DFT results

We ran GFN1-xTB (tight binding) on tetragonal InAl3As4 (space group I4/mmm) and found that its V/N is 16.9 Å^3/atom. We ran HSE06 on monoclinic Sc3Se2S2 (space group C2/m) (ε_biax = +3% in the (001) plane) (remark: without LO-TO splitting) and found that its top zone-centre optical mode is 302 cm⁻¹. We ran HSE06 on Ta6O (space group C2/m) (-1.2% biaxial strain in the (001) plane) and found that its average DOS within approximately ±0.2 eV of the Fermi level is 0.403 states/eV per atom, its E(ε) − E(0) is 5.244 meV/atom and its average in-plane stress (tensile positive) is -4.482 GPa. When tetragonal Ba4CoCuAg2N2 (space group I4/mmm) is calculated with HSE06, the calculated bandgap energy is 0.00 eV. We ran mTASK on trigonal BeCd2Zn3Te6 (space group P3m1) and found that its calculated bandgap energy is 2.18 eV. We ran r2SCAN on HfTi2PtS8 (space group C2/m) and found that its electron effective mass m* is 0.47 m_0. We ran HSE06 on rhombohedral Al5As2P3 (space group R3m) (ε_biax = -0.75% in the (0001) plane) and found that its V/N is 21.2 Å^3/atom. When tetragonal HfCuSiP (space group P4/nmm) is calculated with PET-OMAD-S (machine-learned potential), the V/N is 14.6 Å^3/atom. When SrTiPt2Al (space group I-4m2) is calculated with r2SCAN, the V/N is 20.2 Å^3/atom. We ran PBEsol on monoclinic Ag2GeS3 (space group Cc) (ε_biax = -1% in the (010) plane) (remark: without LO-TO splitting) and found that its top zone-centre optical mode is 405 cm⁻¹. When tetragonal Sr2Cr3As2O2 (space group I-4m2) is calculated with mBEEF, the average DOS within approximately ±0.2 eV of the Fermi level is 0.340 states/eV per atom, the spin polarisation near the Fermi level is 18.39 % and the largest on-site spin moment is 3.540 Bohr magnetons. As measured, Sr2Cr3As2O2 (I4/mmm) has an ordered moment of 3.34 μB (for Cr, neutron powder diffraction). When orthorhombic Zr2Nb (space group Cmcm) is calculated with r2SCAN, the average DOS within approximately ±0.4 eV of the Fermi level is 1.232 states/eV per atom, the direction-averaged Drude plasma frequency is 4.132 eV and the directionally averaged resistivity–mean free path product is 10.57 10⁻¹⁶ Ω m².